{"compound": "tetragonal silver gallium sulfide", "method": "r²SCAN+rVV10", "net moment [μB per atom]": 0.00}
{"compound": "Cr3GaS6", "space_group": "#141", "method": "r2SCAN", "bulk modulus [GPa]": 76}
{"compound": "Pr2SrSi2S8", "space_group": "#9", "method": "r2SCAN", "volume [Å³ per atom]": 24.6}
{"compound": "Sn3Sr4O10", "space_group": "#64", "method": "r²SCANh", "calculated least direct gap [eV]": 4.44, "density [g/cm³]": 5.722, "energy above competing phases [meV/atom]": 143}
{"compound": "ThNd", "space_group": "#166", "method": "r2SCAN", "remark": "4f moments left out", "net moment [μB per atom]": 0.00}
{"compound": "hexagonal Mn3Ge", "method": "r2SCAN", "bulk modulus [GPa]": 70, "measured": "bulk modulus = 65.9 GPa (hexagonal kagome, antiferromagnetic, single crystal, 300 K, resonant ultrasound spectroscopy)"}
{"compound": "sodium iodate", "space_group": "#160", "method": "r2SCAN", "energy of formation [eV per atom]": -0.86, "measured": "NaIO3 (Pnma): formation enthalpy = -481.8 kJ/mol, or -0.9987 eV/atom (298.15 K, National Bureau of Standards evaluation of thermochemical measurements)"}
{"compound": "PtSe", "space_group": "#131", "method": "HSE06, with r²SCAN's spin-orbit correction", "calculated band gap in the cell [eV]": 1.07}
{"compound": "AgTlCs2F6", "space_group": "#225", "method": "r²SCAN+rVV10", "bulk modulus [GPa]": 53}
{"compound": "antiperovskite BiCa3N", "method": "HSE06", "calculated least direct gap [eV]": 1.05}
{"compound": "BaCsPO4", "space_group": "#11", "method": "first-order quasi-harmonic phonons in HSE06 (with r²SCAN's k-mesh correction)", "share of the positive part of the expansion at 300 K that modes with a negative Grüneisen parameter cancel, by HSE06 [%]": 0.00}
{"compound": "N-melilite (Y2Si3O3N4)", "method": "r2SCAN", "bulk modulus [GPa]": 171}